Computed values

wurtzite cadmium(II) telluride (space group P6₃mc), (0001) biaxial strain, ε = -3% by DFT-LDA -> volume per atom 32.3 A^3/atom; vs experiment: unstrained CdTe (F-43m): volume 34.01 Å³/atom (diffraction)
antifluorite dirubidium sulfide, 3 GPa by r2SCAN meta-GGA -> volume per atom 34.3 A^3/atom; vs experiment: Rb2S (Fm-3m) at ambient pressure: volume 37.31 Å³/atom (diffraction)
titanium orthosilicate (space group P2) by rigid-ion Morse (force field) -> volume per atom 15.5 A^3/atom
NbWS₂Se₂ (space group P-6m2) by PBE+D3(BJ) -> volume per atom 19.1 A^3/atom
VSnSe₄ (space group P-3m1) by PBE+D3(BJ) -> volume per atom 22.4 A^3/atom
InAlO₃ (space group C2/m) by r2SCAN meta-GGA -> volume per atom 10.9 A^3/atom
AuAgSn₃ (space group C2) by r2SCAN meta-GGA -> volume per atom 23.8 A^3/atom
YAlO3 (space group R-3c), +1.5% biaxial strain in the (0001) plane by DFT (PBE) -> volume per atom 10.6 A^3/atom; vs experiment: unstrained YAlO3 (P63/mmc): volume 12.34 Å³/atom (diffraction)
Ba₂TiSnO₆ (space group P4/mmm), (001) biaxial strain, ε = -1.2% by PET-MAD-S 1.6 (machine-learned potential) -> volume per atom 13.2 A^3/atom
rock-salt SnSb (space group Fm-3m), -2% uniaxial strain along [111] by DFT-LDA -> volume per atom 27.5 A^3/atom; vs experiment: unstrained SnSb (Fm-3m): volume 28.79 Å³/atom (diffraction)
Ga3AlIn2N6 (space group P31m), +3% uniaxial strain along [1-100] by GFN1-xTB (tight binding) -> volume per atom 14.3 A^3/atom
ScNiP (space group F-43m) by DFT (PBEsol) -> volume per atom 14.8 A^3/atom
BiScO3 (space group R3m) by DFT (PBE) -> volume per atom 15.1 A^3/atom; vs experiment: BiScO3 (C2): volume 13.73 Å³/atom (diffraction)
orthorhombic CaTiO3 (space group Pnma), +1% uniaxial strain along [001] by DFT (PBEsol) -> volume per atom 11.0 A^3/atom; vs experiment: unstrained CaTiO3 (Pnma): volume 11.18 Å³/atom (diffraction)
vacancy-ordered double perovskite caesium hexachloroplumbate(IV) (space group Fm-3m), +1.5% uniaxial deformation along [111] by DFT (PBE) -> volume per atom 35.5 A^3/atom; vs experiment: unstrained Cs2PbCl6 (Fm-3m): volume 31.39 Å³/atom (diffraction)
VSnO₄ (space group Cmmm), 3 GPa by DFT (PBEsol) -> volume per atom 10.8 A^3/atom
Sc2VIr5C2 (space group P4/mbm) by DFT (PBE) -> volume per atom 13.5 A^3/atom
GdPrNi₁₂P₇ (space group P-6) by PBE+U -> volume per atom 12.7 A^3/atom
Ti₄VCN₄ (space group R3m), (0001) biaxial strain, ε = +1.5% by DFT (PBE) -> volume per atom 9.7 A^3/atom
In₅GaN₆ (space group Cm), -1.6% uniaxial deformation along [001] by GFN1-xTB (tight binding) -> volume per atom 16.4 A^3/atom
copper cobalt tin selenide (space group Fmm2), 3 GPa by DFT (PBEsol) -> volume per atom 21.0 A^3/atom; vs experiment: Cu2CoSnSe4 (I-42m) at ambient pressure: volume 22.72 Å³/atom (diffraction)
Ge₂ZrTiO₆ (space group Pmm2) by DFT (PBE) -> volume per atom 13.9 A^3/atom
lithium metatantalate (space group P4/mbm) by DFT (PBEsol) -> volume per atom 11.3 A^3/atom; vs experiment: LiTaO3 (R3c): volume 10.56 Å³/atom (diffraction)
Sc₂GeSiO₇ (space group Cm), 8 GPa by MACE-MPA-0 (machine-learned potential) -> volume per atom 11.7 A^3/atom